Calculated properties

Bi2Br4ICl in Cm | rVV10 | formation energy: -1.0 eV per atom
CdZn2Se2Te in Cmc21 | DFT (PBEsol) | formation energy: -0.5 eV per atom
La2InGaO6 in R-3 | r2SCAN-L (remark: doubtful: the cell isn't fully relaxed) | formation energy: -2.8 eV per atom
CdHg3ZnSe5 in R3m | PET-OMat-S (machine-learned potential) | formation energy: -0.4 eV per atom
Ni2SnO4 in Fd-3m | HSE06 hybrid DFT (remark: not the ground state) | formation energy: -1.5 eV per atom
CuZr3N in Pmmm | r2SCAN+rVV10 | formation energy: -0.7 eV per atom
magnesium metastannate (MgSnO3) in Cmcm | DFT (PBEsol) | formation energy: -2.0 eV per atom
Ag2CdSiTe4 in I-42m | r2SCAN meta-GGA | formation energy: -0.2 eV per atom
Co4Mn3Fe in Im-3m | PET-OMat-S (machine-learned potential) | formation energy: -0.1 eV per atom
full-Heusler TiNi2In | DFT (PBEsol) | formation energy: -0.4 eV per atom; vs lab value: formation enthalpy = -114 kJ/mol, or -0.295 eV per atom (by high-temperature direct reaction calorimetry)
Sn4GeTe5 in I4 | PET-OMat-S (machine-learned potential) | formation energy: -0.3 eV per atom
MgSn2Se3 in P-3m1 | DFT (PBEsol) | formation energy: -0.7 eV per atom
ordered Ta0.5Nb0.5C in P-6 | WC | formation energy: -0.1 eV per atom
KSnO3 in P4mm | SevenNet-0 (machine-learned potential) | formation energy: -1.3 eV per atom
keutschite (AgCu2AsS4) | HSE06 hybrid DFT | formation energy: -0.3 eV per atom
Ba2HgCu in R3m | DFT-LDA (remark: doubtful: it includes the strain energy of another functional's geometry) | formation energy: -0.2 eV per atom